DFT results

Compound, Space group, Case, Functional, Remark, Mean atomic volume [Å³ per atom], measured
TaW, R-3m, -, PET-OMat-S (machine-learned potential), -, 17.6, -
B2NSb, P-6m2, -, LDA, -, 14.7, -
SnGe2O6, C2/c, +1% biaxial strain in the (001) plane, PET-MAD-S 1.6 (machine-learned potential), -, 13.4, -
SbSBr, Pnma, -, PBE+D3(BJ), -, 26.1, volume = 26.01 Å³/atom (diffraction)
SnSi2Ge3, I-4m2, -1.5% biaxial strain in the (001) plane, PBE, -, 23.9, -
HgCd2Te3, P3m1, -, LDA, -, 33.7, -
S, Pm-3m, +1% axial strain in the [111] direction, AM05, "doubtful: the k-mesh, or the interpolation on it, may be too coarse", 16.3, "unstrained S (Fddd): volume = 26.15 Å³/atom (293 K, diffraction)"
B2NP, Amm2, at 2 GPa, r²SCAN+D3(BJ), -, 11.8, -
Ga4N3Bi, P-4m2, -, SevenNet-l3i5 (machine-learned potential), -, 15.8, -
EuScAl8, C2/m, -0.75% uniaxial strain along [010], LDA, -, 18.9, -
TaW3Si8, Immm, -, PBE, -, 13.9, -
CrAlO2Cl2, Pmm2, -1.5% uniaxial strain along [010], rev-vdW-DF2, -, 15.3, -
NiTi3O6, R3, -, CHGNet 0.3.0 (machine-learned potential), -, 10.5, -
LiNiLa2Sb4, P-4m2, -2% biaxial strain parallel to (100), PBE, -, 24.5, -
Zn3SeTe2, P3m1, -, PET-OMAD-S (machine-learned potential), -, 26.1, -
Sr2LiRbCl6, P4/mmm, at 3 GPa, RPBE, -, 33.8, -
Ti5Zr, P-6m2, -, PBEsol, -, 17.7, -
CsCl-type AlRu, -, -3% axial strain in the [001] direction, PBEsol, -, 13.0, unstrained AlRu (Pm-3m): volume = 13.39 Å³/atom (diffraction)
ZrCdO3, R3c, -3% axial strain in the [1-100] direction, PBEsol, -, 12.8, -
Fe2CoPd, P4/mmm, -2.4% uniaxial strain along [001], EAM (force field), -, 12.3, -
Ga2PAs, P3m1, ordered P3m1 structure with 33% unlike-atom pairs, PBEsol, -, 21.3, -
AgLaO2, P63/mmc, -, PBE, -, 19.7, -
GaCu4Co3, P3m1, -, PBEsol, -, 11.4, -
HfTiSi2, Pmc21, +3% biaxial strain in the (001) plane, PET-OMat-S (machine-learned potential), -, 16.7, -